Simulation summary

Compound	Symmetry	Case	Theory	Remark	Result	experimental value
Sr2PdCu	R3m	-	MS0	-	density of states within about 0.2 eV of the Fermi level 0.655 states/eV per atom; mean Fermi velocity 4.858 10⁵ m/s	-
SrHg3Ga	I4mm	uniaxial strain ∥ [100]: -1.5%	PBEsol	-	density of states within about 0.2 eV of the Fermi level 0.418 states/eV per atom; energy relative to the unstrained cell 0.675 meV/atom; uniaxial stress, positive in tension -0.682 GPa	-
TiPdNi2Ge2	P4mm	-	PBEsol	-	density of states within about 0.2 eV of the Fermi level 1.066 states/eV per atom; shear modulus (Hill average) 41.41 GPa; Young's modulus (Hill average) 114.9 GPa; elastic constant C11 196.1 GPa; elastic constant C12 144.4 GPa; elastic constant C13 149.2 GPa	-
Sn3MgSSe3	R3m	-	r2SCAN	-	density of states within about 0.2 eV of the Fermi level 0.025 states/eV per atom	-
Ca2Pd3Zn	R-3m	-	r2SCAN+SOC	-	density of states within about 0.2 eV of the Fermi level 0.297 states/eV per atom	-
LuRh3B2	P6/mmm	-	PBEsol	-	density of states within about 0.2 eV of the Fermi level 0.372 states/eV per atom; Drude plasma energy (mean over directions) 4.922 eV; Drude plasma energy (in the basal plane) 2.692 eV; Drude plasma energy (along c) 7.628 eV; resistivity times mean free path, ρλ (mean over directions) 12.50 10⁻¹⁶ Ω m²; resistivity times mean free path, ρλ (in the basal plane) 33.16 10⁻¹⁶ Ω m²	-
Ti2Ru3Al	Cmmm	-	HSE06	-	density of states within about 0.2 eV of the Fermi level 0.370 states/eV per atom	-
TaMo5	P2/m	uniaxial strain ∥ [100]: -1%	PBEsol	doubtful: it relaxed to a cell whose proportions differ from the given one's by over 8%	density of states within about 0.2 eV of the Fermi level 0.500 states/eV per atom; energy relative to the unstrained cell 1.459 meV/atom; uniaxial stress, positive in tension -3.075 GPa	-
Sr2Ge3Al5	P-4m2	-	optB88-vdW	doubtful	density of states within about 0.2 eV of the Fermi level 0.380 states/eV per atom	-
Y2ZnAl	P4/mmm	-	WC	-	density of states within about 0.2 eV of the Fermi level 0.621 states/eV per atom; mean Fermi velocity 3.386 10⁵ m/s	-
VRu2Zn	P4/mmm	-	vdW-DF-cx	-	density of states within about 0.2 eV of the Fermi level 0.693 states/eV per atom; mean Fermi velocity 3.506 10⁵ m/s	-
HfPt3B	Pm-3m	in the HfRh3B lattice	AM05	-	density of states within about 0.2 eV of the Fermi level 0.725 states/eV per atom	-
In2Al2N3Sb	Pm	+1.5% biaxial strain in the (100) plane	HSE06	-	density of states within about 0.2 eV of the Fermi level 0.077 states/eV per atom; energy relative to the unstrained cell 4.883 meV/atom; mean in-plane stress, positive in tension 3.175 GPa	-
SrPt2GaAl	I-4m2	-	rev-vdW-DF2	-	density of states within about 0.2 eV of the Fermi level 0.465 states/eV per atom	-
D03 Fe3Ge	-	(110)-plane biaxial strain: +3%	WC	-	density of states within about 0.2 eV of the Fermi level 0.901 states/eV per atom; mean Fermi velocity 2.994 10⁵ m/s; spin polarisation near the Fermi level -24.28 %; largest spin moment on one atom 2.562 μB	unstrained Fe3Ge (Pm-3m): ordered moment = 2.2 μB (for Fe, by magnetisation measurements)
zincblende MnTe	-	-	PBEsol	not the ground state	density of states within about 0.2 eV of the Fermi level 0.616 states/eV per atom; mean Fermi velocity 2.131 10⁵ m/s; spin polarisation near the Fermi level -55.92 %; largest spin moment on one atom 4.150 μB	MnTe (NiAs type, P63/mmc): ordered moment = 5 μB (for Mn)